{"formula": "tetragonal Ga2Se2Te", "sg": "#109", "case": "under biaxial strain of +0.75% in the (001) plane", "xc": "DFT (LDA)", "volume [Å3/atom]": 27.8, "measured": "unstrained Ga2Se2Te (I41md): volume 28.26 Å³/atom (diffraction)"}
{"formula": "trigonal TiPt2S5Se", "sg": "#156", "case": "under biaxial strain of +2% in the (0001) plane", "xc": "rev-vdW-DF2", "volume [Å3/atom]": 19.3}
{"formula": "monoclinic PbHgTe2", "sg": "#12", "xc": "PET-OMat-S (machine-learned potential)", "volume [Å3/atom]": 34.9}
{"formula": "rhombohedral Sn5STe4", "sg": "#160", "xc": "DFT-PBEsol", "volume [Å3/atom]": 29.4}
{"formula": "orthorhombic BeSiN2", "sg": "#33", "case": "under biaxial strain of -0.75% in the (001) plane", "xc": "DFT-PBEsol", "volume [Å3/atom]": 8.2, "measured": "unstrained BeSiN2 (Pna21): volume 8.36 Å³/atom (diffraction)"}
{"formula": "tetragonal Ti2Co", "sg": "#140", "xc": "DFT-r2SCAN", "volume [Å3/atom]": 14.7, "measured": "Ti2Co (Fd-3m): volume 12.70 Å³/atom (diffraction)"}
{"formula": "tetragonal Ba2Ag2ZnO2Se2", "sg": "#139", "xc": "DFT-PBEsol", "volume [Å3/atom]": 19.3}
{"formula": "Na4Co7O16", "sg": "P21", "xc": "DFT-r2SCAN", "volume [Å3/atom]": 10.8}
{"formula": "hexagonal MgAu2Ga", "sg": "#194", "case": "under biaxial strain of +1.5% in the (11-20) plane", "xc": "DFT-PBEsol", "volume [Å3/atom]": 18.3, "measured": "unstrained MgAu2Ga (P63/mmc): volume 17.91 Å³/atom (297 K, diffraction)"}
{"formula": "monoclinic C2H8N4O3", "sg": "#14", "case": "at 1.5 GPa", "xc": "PET-OMat-S+D3(BJ) (machine-learned potential)", "volume [Å3/atom]": 8.0, "measured": "C2H8N4O3 (P21/c) at ambient pressure: volume 8.65 Å³/atom (293 K, diffraction)"}
{"formula": "Fr2AgF6", "sg": "Fm-3m", "xc": "DFT-r2SCAN", "volume [Å3/atom]": 21.6}
{"formula": "Ti5Mg2", "sg": "C2/m", "case": "+2.25% uniaxial strain along [010]", "xc": "MACE-MPA-0 (machine-learned potential)", "volume [Å3/atom]": 18.3}